First-principles data

Tl₂As₂HfS₆ in No. 147 / PET-MAD-S 1.6 (machine-learned potential) (remark: without LO-TO splitting) / highest zone-center phonon: 372 cm⁻¹
TiN (titanium mononitride), ε_biax = +1.2% in the (001) plane / GFN1-xTB (tight binding) (remark: without LO-TO splitting) / highest zone-center phonon: 309 cm⁻¹
MgVOs2C4 in P4mm / PET-OMAD-S (machine-learned potential) (remark: without LO-TO splitting) / highest zone-center phonon: 1247 cm⁻¹
zinc-blende gallium bismuthide / PET-OMAD-S (machine-learned potential) (remark: without LO-TO splitting) / highest zone-center phonon: 173 cm⁻¹
ordered InSe₀.₅S₀.₅ in No. 164, ε_biax = -3% in the (0001) plane / PET-OMAD-S+D3(BJ) (machine-learned potential) (remark: without LO-TO splitting) / highest zone-center phonon: 305 cm⁻¹
SnSSe, ultrathin sheet, fixed PtSSe cell / GGA-PBEsol (remark: without LO-TO splitting) / highest zone-center phonon: 345 cm⁻¹
AlB2-type hafnium diboride in No. 191, ε_biax = +0.8% in the (0001) plane / DFT-LDA (remark: without LO-TO splitting) / highest zone-center phonon: 815 cm⁻¹
InAlP2 in P3m1, -0.5% biaxial strain in the (0001) plane / GGA-PBE (remark: without LO-TO splitting) / highest zone-center phonon: 424 cm⁻¹
wurtzite cadmium selenide / TPSS (remark: without LO-TO splitting) / highest zone-center phonon: 174 cm⁻¹
SnGeSe4 in I-4 / GGA-PBE (remark: without LO-TO splitting) / highest zone-center phonon: 269 cm⁻¹
TeSe in P3221 / DFT-LDA (remark: without LO-TO splitting) / highest zone-center phonon: 184 cm⁻¹
FeCoCdPb in No. 99 / SevenNet-l3i5 (machine-learned potential) (remark: without LO-TO splitting) / highest zone-center phonon: 173 cm⁻¹
MgZn₂O₃ in No. 156, biaxially strained by +1.5% in the (0001) plane, cell otherwise fixed / rigid-ion Morse (force field) (remark: without LO-TO splitting) / highest zone-center phonon: 657 cm⁻¹
Mn₂Ni₂N in No. 65 / MACE-MPA-0 (machine-learned potential) (remark: without LO-TO splitting) / highest zone-center phonon: 510 cm⁻¹
Mg4SnSiO8 in C2/m / GGA-PBE (remark: without LO-TO splitting) / highest zone-center phonon: 677 cm⁻¹
AsGa3N4 in P3m1, on the lattice of InGa3N4 / GGA-PBEsol (remark: without LO-TO splitting) / highest zone-center phonon: 640 cm⁻¹
Sb2Te3 in R-3m / PBE+D3(BJ) (remark: without LO-TO splitting) / highest zone-center phonon: 168 cm⁻¹; vs experiment: highest zone-centre phonon = 166.4 cm⁻¹ (Raman)
Mo₂NiCo in No. 156 / MACE-MPA-0 (machine-learned potential) (remark: without LO-TO splitting) / highest zone-center phonon: 202 cm⁻¹
epsilon-titanium dihydride in No. 139 / rev-vdW-DF2 (remark: without LO-TO splitting) / highest zone-center phonon: 1389 cm⁻¹
YIn3N4 in Cmmm / GGA-PBE (remark: without LO-TO splitting) / highest zone-center phonon: 545 cm⁻¹
ordered Ge₀.₇₅Si₀.₂₅ in No. 115, under uniaxial strain of +0.75% in the [100] direction / Tersoff (force field) (remark: without LO-TO splitting) / highest zone-center phonon: 433 cm⁻¹
ordered Cd₀.₅Hg₀.₅I₂ in No. 12 / PBE+D3(BJ) (remark: without LO-TO splitting) / highest zone-center phonon: 123 cm⁻¹
LaAuAl in P63/mmc / SevenNet-l3i5 (machine-learned potential) (remark: without LO-TO splitting) / highest zone-center phonon: 227 cm⁻¹
cubic strontium chloride, ε_biax = -1% in the (001) plane / r2SCAN+D3(BJ)-ATM (remark: without LO-TO splitting) / highest zone-center phonon: 195 cm⁻¹
Ta₂TiMoC₂ in No. 156 / PET-OMAD-S (machine-learned potential) (remark: without LO-TO splitting) / highest zone-center phonon: 677 cm⁻¹
rock-salt InSe in Fm-3m / PBE+D3(BJ) (remark: without LO-TO splitting) / highest zone-center phonon: 100 cm⁻¹; vs experiment: InSe (γ (3R), R3m): highest zone-centre phonon = 225 cm⁻¹ (single crystal, A1 nonpolar mode, Raman scattering)
SnO2 in Pbcn, on the lattice of TiO2 / rigid-ion Morse (force field) (remark: without LO-TO splitting) / highest zone-center phonon: 984 cm⁻¹; vs experiment: unstrained SnO2 (rutile, P42/mnm): highest zone-centre phonon = 777 cm⁻¹ (single crystal, B2g mode)
B3 magnesium sulphide / SCAN (remark: without LO-TO splitting) / highest zone-center phonon: 343 cm⁻¹; vs experiment: MgS (Fm-3m): highest zone-centre phonon = 240 cm⁻¹ (infrared spectroscopy)
B2 ruthenium aluminide in No. 221 / CHGNet 0.3.0 (machine-learned potential) (remark: without LO-TO splitting) / highest zone-center phonon: 164 cm⁻¹
ThPd₂H₂ in No. 191, fixed ThNi₂H₂ cell / r²SCAN (remark: without LO-TO splitting) / highest zone-center phonon: 1603 cm⁻¹
BeZnS₂ in No. 156, ε_biax = -1.5% in the (0001) plane / GGA-PBE (remark: without LO-TO splitting) / highest zone-center phonon: 556 cm⁻¹
rutile germania in No. 136 / DFT-LDA (remark: without LO-TO splitting) / highest zone-center phonon: 841 cm⁻¹; vs experiment: highest zone-centre phonon = 870 cm⁻¹ (rutile, single crystal, nonpolarized backscattering Raman)